{"formula": "strontium potassium thallium oxide Sr2K3TlO4", "sg": "Cm, monoclinic", "xc": "HSE06+D3(BJ)", "formation energy from the elements [eV per atom]": -1.8}
{"formula": "MoTaNbC3", "sg": "P4mm", "xc": "r²SCAN", "formation energy from the elements [eV per atom]": -0.4}
{"formula": "L11 PtPd", "xc": "HSE06", "remark": "doubtful: it includes the strain energy of another functional's geometry", "formation energy from the elements [eV per atom]": 0.0}
{"formula": "InAl3PSb3", "sg": "Pmm2, orthorhombic", "xc": "OFR2", "formation energy from the elements [eV per atom]": -0.3}
{"formula": "AlNbO4 (aluminium niobate)", "sg": "Cmmm, orthorhombic", "xc": "LDA", "remark": "doubtful: it includes the strain energy of another functional's geometry", "formation energy from the elements [eV per atom]": -3.2}
{"formula": "copper selenide Cu3Se2", "sg": "R32, rhombohedral", "xc": "r²SCAN", "formation energy from the elements [eV per atom]": -0.2, "observed": "Cu3Se2 (P-421m): formation enthalpy = -94.6 kJ/mol, or -0.1961 eV/atom (powder, 298.15 K, EMF)"}
{"formula": "barium calcium hydride Ba2CaH6", "sg": "P-3m1, trigonal", "xc": "SevenNet-0 (machine-learned potential)", "formation energy from the elements [eV per atom]": -0.5}
{"formula": "InS (indium monosulfide)", "sg": "Fm-3m, cubic", "xc": "PET-OMat-S (machine-learned potential)", "remark": "doubtful: it includes the strain energy of another functional's geometry", "formation energy from the elements [eV per atom]": -0.4, "observed": "InS (Pnnm): formation enthalpy = -138.1 kJ/mol (298.15 K)"}
{"formula": "lithium gallium tin sulfide LiGaSnS4", "sg": "I-4, tetragonal", "xc": "GGA-PBEsol", "formation energy from the elements [eV per atom]": -0.7}
{"formula": "KY2NbO6", "sg": "R3", "xc": "r2SCAN+D3(BJ)", "remark": "doubtful: it includes the strain energy of another functional's geometry", "formation energy from the elements [eV per atom]": -3.3}
{"formula": "TaZrB4", "sg": "P6/mmm", "xc": "LDA", "formation energy from the elements [eV per atom]": -0.9}
{"formula": "intermetallic LaAgPt2Tl2", "sg": "Cccm, orthorhombic", "xc": "AM05", "formation energy from the elements [eV per atom]": -0.2}
{"formula": "potassium scandium telluride KScTe2", "sg": "P-3m1, trigonal", "xc": "MS2", "formation energy from the elements [eV per atom]": -1.3}
{"formula": "intermetallic YZrIn", "sg": "P63/mmc, hexagonal", "xc": "PET-OMat-S (machine-learned potential)", "formation energy from the elements [eV per atom]": -0.2}
{"formula": "Ga2Se3", "sg": "Cm", "xc": "r²SCAN", "formation energy from the elements [eV per atom]": -0.7, "observed": "Ga2Se3 (phase not stated): formation enthalpy = -406 kJ/mol, or -0.841 eV/atom (298 K, emf cell)"}
{"formula": "intermetallic Nb4V3WAl4", "sg": "P2/m, monoclinic", "xc": "N12", "formation energy from the elements [eV per atom]": -0.2}
{"formula": "BiInSb2Te6", "sg": "Imm2", "xc": "MS-B86bl", "remark": "doubtful: it includes the strain energy of another functional's geometry", "formation energy from the elements [eV per atom]": -0.1}
{"formula": "intermetallic Zr3In", "sg": "Pm-3n, cubic", "xc": "GGA-PBEsol", "formation energy from the elements [eV per atom]": -0.3}
{"formula": "intermetallic La2Zn3NiAl2", "sg": "P3m1, trigonal", "xc": "GGA-PBEsol", "formation energy from the elements [eV per atom]": -0.4}
{"formula": "intermetallic LiHfPtTl", "sg": "F-43m, cubic", "xc": "PET-OMAD-S (machine-learned potential)", "formation energy from the elements [eV per atom]": -0.5}
{"formula": "AlPTeSe3", "sg": "P1, triclinic", "xc": "MACE-MPA-0+D3(BJ) (machine-learned potential)", "formation energy from the elements [eV per atom]": -0.3}
{"formula": "SrScTe3", "sg": "C2/m", "xc": "PET-OMat-S (machine-learned potential)", "formation energy from the elements [eV per atom]": -1.2}
{"formula": "intermetallic HfZr2Cu", "sg": "P4/mmm, tetragonal", "xc": "r2SCAN+SOC", "formation energy from the elements [eV per atom]": -0.1}
{"formula": "rubidium thallium indium bromide Rb2TlInBr4", "sg": "P2/m, monoclinic", "xc": "r²SCAN", "formation energy from the elements [eV per atom]": -1.5}